Simulation summary

CaLa2O2F4 (I4/mmm)
functional: HSE06
theoretical band gap: 6.28 eV

Zr2InCBi (R3m)
functional: r²SCAN
mean surface energy of the equilibrium shape: 0.45 J/m²
share of the equilibrium shape on its main form of face: 70 %
flatness of the equilibrium shape: 4.61
elongation of the equilibrium shape: 1
sphericity of the equilibrium shape: 0.61
formation energy of a 5 nm particle: -0.484 eV per atom

Sc3Cu5 (P4/mmm)
functional: r²SCAN
bulk modulus: 107 GPa

CuAg5Zn4Al2 (Pmm2)
functional: PBEsol
volume: 15.0 Å³ per atom

NaZrTi4NbSi10As2 (Amm2)
functional: PBEsol
density: 4.58 g/cm³
energy above competing phases: 37 meV/atom
states at Fermi level: 0.28 per eV per atom

NaBa12Ag6 (Im-3)
functional: r²SCAN
bulk modulus: 12 GPa

ZrGaAl2(212) surface (P4/mmm)
functional: PBEsol
work function: 4.19 eV

Co7Ge4 (P6_3/mmc)
functional: r²SCAN
formation energy: -0.01 eV per atom

NiSb23O33(OH)3·H2O (P1)
functional: r²SCAN
magnetic moment: 0.00 μB per atom

Ba4AsTe2Br (Cmmm)
functional: r²SCAN+rVV10
shear modulus: 17 GPa
Young's modulus: 43 GPa

RaHo2Th(OH)12 (P-6)
functional: r²SCAN
remark: 4f moments left out
magnetic moment: 0.00 μB per atom

Cd3Zn7Cl16 (Pm)
functional: r²SCAN
electronic permittivity by r2SCAN: 3.47

SrLuMgGa2Se6F (P312)
functional: an estimate of Ce³⁺'s light (r²SCAN+U ΔSCF and a learned potential's force constants)
estimated Stokes shift of Ce³⁺: 0.27 eV
estimated width of each of Ce³⁺'s two emission bands at 300 K: 201 meV

Sc2CBr (P6_3/mmc)
functional: r²SCAN
shear modulus: 64 GPa
Young's modulus: 155 GPa

Y3Pa3Ge2Si9 (Pmma)
functional: r²SCAN
bulk modulus: 109 GPa

La2Y68Hf3Mo11O144 (P-1)
functional: r²SCAN
magnetic moment: 0.00 μB per atom

Cu3Zr2N2S3 (R3m)
functional: r²SCAN
shear modulus: 40 GPa
Young's modulus: 108 GPa

FeNiB (C2)
functional: r²SCAN
remark: the magnetic order is undecided
largest atomic moment: 2.43 μB
magnetisation: 1.10 T
size of the spin polarisation at Fermi level: 43 %
lead of parallel spins over the best other order: 1 meV per magnetic atom

LiMg6Zn3Be3ScS14 (Pm), ion: Mn2+
functional: r²SCAN+U, scaled to measurement
energy of Mn²⁺'s emission from r2SCAN+U: 1.91 eV

AlPoI (Pmn2_1), Be dopant on an Al site
functional: the study of a defect (r²SCAN+rVV10, along one configuration coordinate)
defect's Huang-Rhys factor: 14.3

Pt2GaSi3 (R3m), (0001) surface, sites: 2
functional: RPA, on RPBE's structures
adsorption energy of H in the RPA: -0.11 eV
adsorption energy of CO in the RPA: 0.27 eV
adsorption energy of H less that of CO in the RPA: -0.38 eV

TaSe3 (P2_1/m)
functional: optB86b-vdW
mean surface energy of the equilibrium shape: 0.38 J/m²
share of the equilibrium shape on its main form of face: 40 %
flatness of the equilibrium shape: 1.77
elongation of the equilibrium shape: 2.52
sphericity of the equilibrium shape: 0.74
formation energy of a 5 nm particle: -0.594 eV per atom

Be22Al3Si24P47 (P2)
functional: LAK
volume: 17.2 Å³ per atom

C40 NbSi2(21-31) surface (P6_222)
functional: r²SCAN
surface energy: 2.18 J/m²